compound; symmetry; case; theory; remark; result; observed
rhombohedral RbInBiH; R3m; -; HSE12s; doubtful; hole effective mass mh* harmonically averaged over directions 0.073 mₑ; -
tetragonal KTlCl4; I41/a; +1.5% biaxial strain parallel to (100); HSE12; -; calculated energy gap 4.3 eV; -
Nb4Mo2C3; P3m1; -; HSE06; -; calculated energy gap 0.0 eV; -
triclinic C4H8N3O4As; P1; -; LDA; doubtful: it includes the strain energy of another functional's geometry; formation energy per atom -0.7 eV/atom; -
monoclinic Pd4In3Sn3; P2/c; -; r2SCAN; -; formation energy per atom -0.4 eV/atom; -
tetragonal CuSnSb2; I-42d; at p = 4.5 GPa; WC; -; atomic volume 28 Å³/atom; -
monoclinic AlBiO3; C2/m; -; WC; -; formation energy per atom -2.2 eV/atom; -
rhombohedral As10Te3; R-3m; at p = 1.5 GPa; LDA; -; electronic DOS in a window of about ±0.4 eV centered on the Fermi energy 0.184 states/eV per atom; -
trigonal AlSiO3; P-31m; -; PBEsol; -; K0 157 GPa; -
rhombohedral LaFeO3; -; uniaxial strain ε = +2% along [11-20]; SevenNet-0 (machine-learned potential); -; atomic volume 13 Å³/atom; unstrained LaFeO3 (Pnma): volume 12.14 Å³/atom (275 K, diffraction)
rhombohedral Zr3TaMo8; R3m; -; SevenNet-0 (machine-learned potential); -; "elastic modulus C44 27.02 GPa; νH 0.429; polycrystalline longitudinal sound velocity 5.062 km/s; isotropic aggregate VS 1.787 km/s; ΘD (elastic) 229.9 K"; -
Zr6PtSn; Pm-3; -; r2SCAN; -; formation energy per atom -0.5 eV/atom; -
C7H3ClN2O2; P-1; at 3 GPa; r2SCAN+D3(BJ); doubtful; CBM effective mass 5.27 mₑ; -
palmierite-type Sr3V2O8; -; uniaxial strain ε = -1.5% along [1-100]; HSE06+BSE; -; "binding energy of the first direct exciton 1.910 eV; optical gap (lowest bright exciton) 3.927 eV; RI at 589 nm (incl. excitons) 2.028"; -
Sr3Sc2O5Te; P4/mmm; -; SevenNet-l3i5 (machine-learned potential); -; "elastic modulus C44 29.21 GPa; νH 0.304; polycrystalline longitudinal sound velocity 5.203 km/s; isotropic aggregate VS 2.759 km/s; ΘD (elastic) 350.7 K"; -
tetragonal Ba2Pt3HgSn4; P-4m2; -; HSEsol+SOC; -; atomic volume 24 Å³/atom; -
tetragonal GeCO4; I-4; -; vdW-DF-cx; -; calculated minimum vertical band gap 4.702 eV; -
tetragonal Cs2USe4; I4/mmm; -; PBEsol+U; doubtful; "ε∞ (isotropic average) 8.636; zero-frequency electronic refractive index (directional average) 2.939"; -
orthorhombic Y4BiSb3; Cmmm; -; PBEsol; -; atomic volume 29 Å³/atom; -
trigonal CoNi4Al5; P3m1; at p = 4 GPa; LDA; -; "electronic DOS in a window of about ±0.2 eV centered on the Fermi energy 0.705 states/eV per atom; spin polarisation of the electronic states near the Fermi level -20.54 %; maximum site-projected spin moment 0.858 μB"; -
cubic LaIr3B; Pm-3m; -; r2SCAN; -; "589 nm reflectivity 47.01 %; RI at 589 nm 4.041; extinction coefficient κ (λ = 589 nm) 2.257; RI at 193 nm 1.704; extinction coefficient κ (λ = 193 nm) 2.729"; -
trigonal AgInTe2; P3m1; -; PET-OMAD-S (machine-learned potential); without LO-TO splitting; ω_max(Γ) 182 cm⁻¹; AgInTe2 (I-42d): highest zone-centre phonon 168 cm⁻¹ (far-infrared reflectivity)
trigonal Fr3HBr2; P-3m1; -; PBEsol; -; CBM effective mass 0.40 mₑ; -
orthorhombic ScHSSe; Cmc21; -; r2SCAN0; -; calculated energy gap 3.0 eV; -